Sn2RbBr5 (space group #140)
functional: PBE+D3
energy of formation: -1.07 eV per atom

wurtzite cadmium(II) sulfide, structure relaxed with r2SCAN+rVV10
functional: HLE17
calculated least direct gap: 2.27 eV
observed: band gap 2.44 eV (hexagonal (wurtzite), powder, UV-Vis diffuse reflectance)

CdEr2S4 spinel
functional: DFT (LDA)
energy of formation: -1.72 eV per atom

perovskite barium zirconium trisulfide (space group #62)
functional: HSEsol
remark: of the electrons alone, at long wavelengths
refractive index: 2.80
birefringence: 0.0240